palmierite-type Sr3V2O8, biaxially strained by -3.6% in the (0001) plane by DFT (r2SCAN) => theoretical energy gap 4.12 eV [measured: unstrained Sr3V2O8 (R-3m): band gap = 3.45 eV (powder, 295 K, UV-visible diffuse reflectance)]
MgSe in P4_2/mnm, #136, biaxially strained by +1.6% in the (100) plane by PBEsol+D4 => theoretical energy gap 2.38 eV [measured: unstrained MgSe (zinc blende, F-43m): band gap = 4.05 eV (300 K)]
HfNbSi2C4 in P3m1, #156 by DFT (PBEsol) => theoretical energy gap 0.00 eV
ordered Ga0.8Al0.2N in I-4, #82 by DFT (PBEsol) => theoretical energy gap 2.16 eV [measured: Ga0.8Al0.2N (alloy, P63mc): optical gap = 3.88 eV (film, n-type, on sapphire, from transmission cut-off near 320 nm, nominal composition, optical transmission)]
Zr2RuGe in P2_1/m, #11, with the lattice vectors of Zr2CoGe by HSEsol => theoretical energy gap 0.00 eV
Ti3TaNb2W3Al3 in Cmm2, #35 by HSE12s+SOC => theoretical energy gap 0.00 eV
ZrSn3O8 in Pmmm by GW (G₀W₀@r2SCAN) => theoretical energy gap 3.47 eV
RuRh7 in Fm-3m, #225, with the lattice vectors of RuPt7 by LDA (VWN) => theoretical energy gap 0.00 eV
Ir3Rh in Pm-3m, #221 by LDA+SOC => theoretical energy gap 0.00 eV
Sr6SSe3Te2 in C2/m, #12 by r2SCAN+SOC => theoretical energy gap 2.13 eV
CoSn2 in I4/mcm by HSEsol+SOC => theoretical energy gap 0.00 eV
Zn5SSe3Te in R3m, #160 by hybrid DFT (HSE06) => theoretical energy gap 0.00 eV
HfS2 in R-3m, #166, uniaxial strain ε = +1% along [0001] by evGW0@PBEsol (remark: doubtful: the step to a band edge, which was taken from another method's bands, may not hold here) => theoretical energy gap 2.06 eV [measured: unstrained HfS2 (1T, CdI2-type, P-3m1): band gap = 1.99 eV (300 K, optical absorption)]
Ba2La4SO7 in R3m, #160 by hybrid DFT (HSE06) => theoretical energy gap 4.67 eV
ferroelectric LiNbO3 in R3c, #161 by hybrid DFT (HSE06) => theoretical energy gap 5.12 eV [measured: optical gap = 3.9 eV (single crystal, 298 K, approximate, absorption edge near 320 nm, undoped, unreduced)]
Nd2Ir3Pt in R-3m, #166 by LDA+U => theoretical energy gap 0.00 eV
MgZnO2 in R3m, -0.5% biaxial strain in the (0001) plane by hybrid DFT (HSE06) => theoretical energy gap 3.19 eV [measured: Mg0.5Zn0.5O (alloy): band gap = 4.5 eV (film, metastable solid solution)]
RuNi2Cu in P-6m2, -0.75% uniaxial strain along [1-100] by OFR2 => theoretical energy gap 0.00 eV
W2Nb3C5 in P-6m2 by hybrid DFT (HSE06) => theoretical energy gap 0.00 eV
Hf2Nb2In in I4/mmm by AM05 => theoretical energy gap 0.00 eV
Cr2AlB2 in Cmmm, #65 by WC => theoretical energy gap 0.00 eV
ScIr2Ga2 in I4/mmm, #139, with the lattice vectors of LaIr2Ga2 by OFR2 => theoretical energy gap 0.00 eV
r-BN in R3m, at 1 GPa by MN12-SX => theoretical energy gap 5.35 eV [measured: BN (3-layer polytype, R3m) at ambient pressure: optical gap = 5.95 eV (8 K, micro-photoluminescence)]
Sb2SSeTe in P2_1/m, #11, under biaxial strain of +3% in the (010) plane, other dimensions fixed by HSE06+D3(BJ) => theoretical energy gap 0.44 eV
NaScGeO4 in I-4 by evGW0@PBEsol => theoretical energy gap 6.66 eV
Cs5AuCl4 in I4/mmm, #139 by TASK => theoretical energy gap 4.55 eV
Ga3AlNSb3 in Pm, #6 by hybrid DFT (HSE06) => theoretical energy gap 0.00 eV
LaBi2O4Br in P4/mmm, -0.8% uniaxial strain along [100] by vdW-DF3-opt1 => theoretical energy gap 1.05 eV
HfZrMoRh in P4mm, at 3 GPa by r2SCAN+SOC => theoretical energy gap 0.00 eV
Sr4YSc7O16 in Pm, #6 by AM05 => theoretical energy gap 3.43 eV
B2 NiMn in Pm-3m, +4.5% uniaxial strain along [111], other dimensions held by hybrid DFT (HSE06) => theoretical energy gap 0.00 eV [measured: unstrained NiMn (L1_0, P4/mmm): band gap = 0 eV (a metal, no gap)]
InPO4 in I-4, #82 by hybrid DFT (HSE06) => theoretical energy gap 5.28 eV [measured: InPO4 (orthorhombic, Cmcm): band gap = 4.5 eV]